Calculated properties

- beta-Sn3N4: PET-MAD-S 1.6 (machine-learned potential) (remark: without LO-TO splitting) highest phonon wavenumber at q = 0 (without LO–TO splitting) 755 cm⁻¹
- NbMoSn2S8 (Pmm2, No. 25), ε_biax = +2.25% in the (010) plane, all other strains zero: PBE+D3(BJ) average nearest-neighbor distance 2.482 angstrom, minimum distance from Nb to its nearest neighbors 2.474 angstrom, distance from Nb to its farthest first-shell neighbor 2.490 angstrom
- In3PNSb (Imm2, No. 44): PBE+D4 E_f 0.09 eV atom⁻¹
- LuTaO4 (P-4m2, No. 115), at 4.5 gigapascals: DFT (PBEsol) (remark: doubtful) harmonic mean of the directional hole effective masses 1.266 m0
- La4Mn3CoSi4 (Pmm2, No. 25): DFT (PBEsol) average volume per atom 19.5 Å^3/atom
- Ag2H6SeSO10 (P1, No. 1): MACE-MPA-0 (machine-learned potential) Hill shear modulus 6.02 GPa, aggregate Young's modulus Y (VRH) 16.57 GPa, ν (Hill average) 0.377, polycrystalline longitudinal sound velocity 3.069 km s⁻¹, transverse elastic wave velocity in the polycrystal 1.364 km s⁻¹, elastic Debye temperature θD 196.7 K
- SnZn2Se3 (Immm): MACE-MPA-0 (machine-learned potential) (remark: without LO-TO splitting) highest phonon wavenumber at q = 0 (without LO–TO splitting) 142 cm⁻¹
- Mn2FeSb (F-43m): DFT-LDA polycrystalline longitudinal sound velocity 5.991 km s⁻¹, transverse elastic wave velocity in the polycrystal 3.023 km s⁻¹, elastic Debye temperature θD 434.6 K
- FePt3 (P4/mmm, No. 123), +1.6% axial strain along [001] at fixed cross-section: DFT (PBEsol) DOS within ~0.4 eV of EF 0.966 states/eV per atom, largest atomic spin magnetic moment 3.248 μB, energy difference ΔE with respect to the unstrained lattice 3.905 meV/atom, uniaxial normal stress (compression negative) 5.514 GPa [measured: unstrained FePt3 (Pm-3m): ordered moment = 3.3 μB (for Fe, neutron diffraction)]
- hexagonal WSi2, +1.5% equibiaxial strain in (10-10): B3LYP calculated electronic band gap 0.89 eV [measured: WSi2 (hexagonal, P6222): band gap = 0.4 eV (film, resistivity vs temperature)]
- Pb2ZrTiO6 (P4/mmm): MACE-MPA-0 (machine-learned potential) (remark: without LO-TO splitting) highest phonon wavenumber at q = 0 (without LO–TO splitting) 716 cm⁻¹
- Pt3SSe5 (P3m1, No. 156), -1% equibiaxial strain in (0001): PBE+D3(BJ) average volume per atom 19.2 Å^3/atom
- HfTeS2, sheet: DFT (PBE) lattice parameter along the a axis 3.764 angstrom, cell parameter along the b axis 5.119 angstrom, average nearest-neighbor distance 2.583 angstrom, thickness d from the bottommost to the topmost atom 6.676 angstrom
- Li6O2ClBr (P4/mmm, No. 123), +1% equibiaxial strain in (001): MACE-MPA-0 (machine-learned potential) energy difference ΔE with respect to the unstrained lattice 0.828 meV/atom, mean biaxial stress (tension positive) 1.050 GPa
- PdCdP4 (Pc, No. 7): DFT (PBEsol) mean Cd-site bond distance (CN = 5) 2.639 angstrom
- AgSbOS (P3m1, No. 156): DFT (PBE) calculated electronic band gap 0.71 eV
- MnFeCo (I4mm): DFT (PBE) (remark: doubtful) DOS within ~0.2 eV of EF 1.503 states/eV per atom, average vF 2.516 10⁵ m/s, spin polarization near the Fermi level -28.11 %, largest atomic spin magnetic moment 1.872 μB
- ScGaN2 (P-4m2), +1.5% uniaxial strain along [100]: revPBE energy difference ΔE with respect to the unstrained lattice 1.630 meV/atom, uniaxial normal stress (compression negative) 2.568 GPa
- RuPt (R-3m, No. 166): MACE-MPA-0 (machine-learned potential) average volume per atom 14.7 Å^3/atom
- beta-pyrochlore CsW2O6: PET-MAD-S 1.6 (machine-learned potential) average volume per atom 15.3 Å^3/atom
- CuIn2Sn2 (C2/c, No. 15), -1.5% axial strain in the [010] direction: DFT (PBEsol) energy difference ΔE with respect to the unstrained lattice 2.257 meV/atom
- In2PSb (P3m1), +1.5% uniaxial strain along [0001], other dimensions held: SevenNet-l3i5 (machine-learned potential) minimum optical phonon frequency ω_min at the Γ point (imaginary modes negative) 48.60 cm⁻¹
- K2SnCl6 (Fm-3m), at 1 GPa: DFT (PBEsol) minimum optical phonon frequency ω_min at the Γ point (imaginary modes negative) -43.51 cm⁻¹
- CuGaO2 (P3m1, No. 156), using the CuAlO2 cell parameters: DFT (PBEsol) average vF 1.065 10⁵ m/s